Zn3HgSe4 [R3m] by DFT-PBEsol → density 6.178 g/cm³, mean distance to the nearest neighbour 2.464 Å, lattice constant a 4.064 Å, lattice constant c 40.18 Å, mean distance from the Zn site to its 4 nearest neighbours 2.462 Å
InLiO2 [#187] by GW (G0W0@PBE) → calculated band gap 1.49 eV; vs observed: InLiO2 (I41/amd): optical gap 4.0 eV (from a Tauc plot, at an unstated temperature, by diffuse reflectance, on a powder)
Se3SnTeZr, nanosheet by DFT-PBEsol (remark: doubtful) → density of states within about 0.2 eV of the Fermi level 0.178 states/eV per atom
MgPb2S2Se [#44], (100) plane strained biaxially by +0.5% by GLLB-SC → hole mass (harmonic mean over directions) 0.368 m_e
GeSb2SeTe3, nanosheet, uniaxial Δa/a_0 = -1%, with a the shortest lattice vector by r²SCAN+rVV10 (remark: doubtful) → electron affinity 5.24 eV
AlAs3Ga2 [#44], (001) plane strained biaxially by +1.5% by GFN1-xTB (tight binding) → energy relative to the unstrained cell 2.544 meV/atom, mean in-plane stress, positive in tension 1.118 GPa
LuNbO4 [#115] by GW (G0W0@PBE) (remark: doubtful: the step to a band edge, which was taken from another method's bands, may not hold here) → calculated band gap 1.17 eV
Al4In2N3Sb3 [#156], P = 2 GPa by rVV10+SOC → density of states within about 0.4 eV of the Fermi level 0.288 states/eV per atom
ordered Hf0.5Zr0.5N [#187], (0001) plane strained biaxially by -1.5% by DFT-PBEsol → density of states within about 0.4 eV of the Fermi level 0.279 states/eV per atom
zinc-blende CdS, P = 1 GPa by DFT-PBE (remark: doubtful) → mean electronic relative permittivity 6.212, long-wavelength refractive index (mean over directions) 2.492; vs observed: CdS (hawleyite, F-43m) at ambient pressure: refractive index 2.5 (at 589 nm); CdS (zincblende, F-43m) at ambient pressure: electronic permittivity 5.27
N7Ti4V3 [#12] by TPSS → density of states within about 0.4 eV of the Fermi level 0.461 states/eV per atom
O5Ta2 [#59], -0.75% uniaxial strain parallel to [010] by DFT-PBE → calculated band gap 2.32 eV; vs observed: unstrained O5Ta2 (phase not stated): band gap 4.0 eV (approximate)
rock-salt NZr by DFT-PBE (remark: doubtful) → volume 12.1 Å³ per atom; vs observed: volume 11.99 Å³/atom (diffraction)
ordered Ni3Ge0.5Si0.5 [#123], (001) plane strained biaxially by -2% by PET-OMAD-S (machine-learned potential) → energy relative to the unstrained cell 9.345 meV/atom, mean in-plane stress, positive in tension -7.341 GPa
N3NbTa5 [#8] by DFT (LDA) → formation energy -1.35 eV per atom
ordered NbS1.5Se0.5 [#156], (0001) plane strained biaxially by -2% by PBE+D3(BJ) → strain normal to the (0001) plane 0.823 %